Q: What does MS2 give for SnZrS₃ [Pnma]?
A: The volume is 24 Å3/atom.
When SnZrS3 (Pnma) is measured, the volume is 23.63 Å³/atom (295 K, diffraction).

Q: What does rev-vdW-DF2 give for uranium diarsenide [P4/nmm]?
A: The cell parameter a is 3.952 Å and the c is 8.038 Å.
As measured, UAs2 (P4/nmm) has a = 3.954, c = 8.116 Å (Cu2Sb type (C38), X-ray powder diffraction).

Task: estimate the HISS result for mercury indium selenide [I4̄] (on the r2SCAN+rVV10 structure).
Answer: calculated min. direct gap 1.76 eV
Experiment gives HgIn2Se4 (I-4) a band gap of 1.45 eV.

Task: estimate the optB86b-vdW, under hydrostatic pressure result for scheelite-type BaMoO4 [I41/a].
Answer: bulk elastic modulus 63 GPa
Experiment gives it a bulk modulus of 56 GPa (scheelite, high-pressure synchrotron powder X-ray diffraction).

Q: What does r2SCAN+D4 give for O'3-sodium nickel oxide?
A: The c33 is 218 GPa, the c44 is 74.8 GPa and the c66 is 89.6 GPa.

Task: estimate the RPBE result for Co₃CeB₂ [P6/mmm].
Answer: formation energy -0.5 eV/atom

Task: estimate the r2SCAN result for EuCdGeSe4 [Ama2] (remark: in its own antiferromagnetic order).
Answer: net magnetization 0.0 μ_B/atom

Q: What does r2SCAN+D4 give for rock-salt silver bromide?
A: The G_iso is 10.6 GPa, the polycrystalline Young's modulus E is 29.5 GPa, the isotropic transverse contraction ratio is 0.398, the c11 is 72.4 GPa, the c12 is 35.9 GPa and the c13 is 35.9 GPa.
Experiment gives it a shear modulus of 8.8 GPa, a Young's modulus of 24.7 GPa, a Poisson's ratio of 0.398 (rock salt, 298 K, Hill average of single-crystal constants, ultrasonic pulse), a C11 of 56.3 GPa (rock-salt, single crystal, 300 K) and a C12 of 33 GPa (rock-salt, single crystal, 300 K).

Q: What does rev-vdW-DF2 give for cubic thallic oxide?
A: The volume is 15 Å3/atom.
Measurements on Tl2O3 (Ia-3) find a volume of 14.65 Å³/atom (diffraction).

Q: What does rev-vdW-DF2 give for YNaTe₄O₁₀ [P4₂/nbc]?
A: The calculated min. direct gap is 3.13 eV.

Task: estimate the LDA result for YTe3 [Cmcm].
Answer: volume 28 Å3/atom

Task: estimate the r2SCAN result for Rb3Nb2AsSe11 [Cc].
Answer: formation energy -0.9 eV/atom

Task: estimate the revPBE+D3 result for Cs2W3O9(TeO3) [P63].
Answer: volume 17 Å3/atom
Experimentally, it has a volume of 16.03 Å³/atom (296 K, diffraction).

Task: estimate the RPBE result for NaInTe₂O₆ [Pbca].
Answer: formation energy -1.2 eV/atom

Task: estimate the rVV10 result for pyrite-type nickel diselenide [Pa3̄].
Answer: spin contribution to the Ni magnetic moment 0.00 Bohr magnetons

Task: estimate the RPBE result for zircon-type scandium phosphate [I4₁/amd].
Answer: calculated min. direct gap 4.56 eV